DFT results

Compound	Symmetry	System	Theory	Remark	Result	experiment
tetragonal BeAg2SnSe4	I-4, #82	-	MACE-MPA-0 (machine-learned potential)	-	formation energy per atom -0.39 eV atom⁻¹	-
Se	#12	at 3 GPa	rVV10	-	density of states within about 0.2 eV of the Fermi energy 0.583 states/eV per atom; Fermi velocity averaged over the Fermi surface 6.307 10⁵ m/s	-
Mg3Pd2Ag3	P-62m	-	hybrid DFT (HSE06)	-	calculated E$_{gap}$ 0.00 eV	-
Sr$_2$ZnO$_3$	#71	-	SevenNet-l3i5 (machine-learned potential)	-	minimum optical phonon frequency ω$_{min}$ at the Γ point (imaginary modes negative) 97.63 cm^-1	-
TiNI	#129	-	r2SCAN+D3(BJ)	-	volume 19.4 Å3/atom	TiNI (Pmmn): volume = 20.68 Å³/atom (diffraction)
AgCuHgGeSe4	I-4	+1% biaxial strain in the (100) plane	HISS	-	volume 24.8 Å3/atom	-
BaSrMoWO$_8$	#119	-	LDA+U	doubtful	hole effective mass m$_h$* harmonically averaged over directions 2.222 m_e	-
Y4As3N	Pm-3m	-	DFT-PBEsol	doubtful: the cell and its end members may not have kept one structure	alloy formation enthalpy from the Fm$\bar{3}$m parent compounds YN and YAs 296.9 meV/atom	-
TiZnGe	#187	-	optPBE-vdW	-	calculated E$_{gap}$ 0.00 eV	-
Mg$_3$Rh$_4$Al	#123	-	DFT (r2SCAN)	-	volume 14.3 Å3/atom	-
Cs$_2$Cd$_2$F$_4$BrCl	#107	-	r2SCAN+D4	-	static dielectric constant ε$_0$ 5.3	-
BaMg$_2$O$_3$	#164	-	DFT-PBEsol	-	minimum optical phonon frequency ω$_{min}$ at the Γ point (imaginary modes negative) 75.28 cm^-1; mean electronic dielectric constant ε$_∞$ 4.231; orientationally averaged refractive index in the long-wavelength limit 2.057	-
CaMgAu$_2$	#123	+1.2% shear strain between [100] and [001]	DFT (r2SCAN)	-	density of states within about 0.2 eV of the Fermi energy 0.384 states/eV per atom; Fermi velocity averaged over the Fermi surface 8.644 10⁵ m/s; strain energy 0.240 meV/atom; τ$_{shear}$ 0.316 GPa	-
Bi$_3$GaSe$_6$	#160	-	r2SCAN+D3(BJ)	without LO-TO splitting	top zone-centre optical mode 208 cm^-1	-
NbRh	#123	+0.8% biaxial strain in the (100) plane	DFT (LDA)	-	volume 15.2 Å3/atom	unstrained NbRh (P4/mmm): volume = 15.38 Å³/atom (diffraction)
A15 Ta3Ge	Pm-3n	-	AM05	doubtful: it includes the strain energy of another functional's geometry	formation energy per atom -0.21 eV atom⁻¹	-
NbCrN	#129	-1% uniaxial strain along [001]	hybrid DFT (HSE06)	without LO-TO splitting	top zone-centre optical mode 607 cm^-1	-
VO$_2$(R)	-	-	DFT-PBEsol	-	density of states within about 0.4 eV of the Fermi energy 0.546 states/eV per atom; spin polarisation of the electronic states near the Fermi level 68.38 %; highest Γ-point phonon frequency of the simulation cell 696.3 cm^-1; largest single-site spin moment (m$_{max}$) 0.860 Bohr magnetons	-
CaTiPt$_2$Sn	#119	-	HISS	-	incompressibility 121 GPa	-
Zr$_4$BN$_3$	#221	-	LAK	-	volume 13.0 Å3/atom	-
Ga5Al2As4Sb3	R3m	-0.5% biaxial strain in the (10-10) plane	DFT-PBEsol	without LO-TO splitting	top zone-centre optical mode 363 cm^-1	-
CdZn$_3$Se$_3$Te	#8	-	DFT (r2SCAN)	-	lattice parameter a 15.51 angstrom; cell parameter along the b axis 4.140 angstrom; lattice constant c 7.207 angstrom; calculated density 5.450 g/cm³; average nearest-neighbor distance 2.522 angstrom; cell angle beta (conventional cell) 117.6 °	-
BaAuSn	#187	-	SevenNet-0 (machine-learned potential)	-	minimum optical phonon frequency ω$_{min}$ at the Γ point (imaginary modes negative) 34.22 cm^-1	-
Al$_3$PAsSb	#20	at 4.5 GPa	PET-OMat-S+D3(BJ) (machine-learned potential)	-	average lattice thermal conductivity at 300 K 21.92 W/m-K; κ$_l$,avg (300 K, no isotope scattering) 22.15 W/m-K	-